ordered Mg0.75Zn0.25Se (P-43m, no. 215)
functional: first-order quasi-harmonic phonons in HSE06 (with r2SCAN's k-mesh correction)
quasi-harmonic atomic volume at 300 K (HSE06): 25.77 Å^3/atom
absolute ratio of negative- to positive-Grüneisen mode contributions to thermal expansion at 300 K (HSE06): 29 %

cubic La2O3 (Ia-3)
functional: first-order quasi-harmonic phonons in HSE06 (with r2SCAN's k-mesh correction)
quasi-harmonic atomic volume at 300 K (HSE06): 18.43 Å^3/atom
absolute ratio of negative- to positive-Grüneisen mode contributions to thermal expansion at 300 K (HSE06): 2 %
expt.: volume = 18.62 Å³/atom (diffraction)

copper indium ditelluride (I-42d, no. 122)
functional: first-order quasi-harmonic phonons in HSE06 (with r2SCAN's k-mesh correction)
quasi-harmonic atomic volume at 300 K (HSE06): 30.90 Å^3/atom
absolute ratio of negative- to positive-Grüneisen mode contributions to thermal expansion at 300 K (HSE06): 12 %
expt.: volume = 29.33 Å³/atom (diffraction)

YCu2 (Imma, no. 74)
functional: first-order quasi-harmonic phonons in HSE06 (with r2SCAN's k-mesh correction)
quasi-harmonic atomic volume at 300 K (HSE06): 18.52 Å^3/atom
absolute ratio of negative- to positive-Grüneisen mode contributions to thermal expansion at 300 K (HSE06): 0.00 %
expt.: volume = 18.07 Å³/atom (diffraction)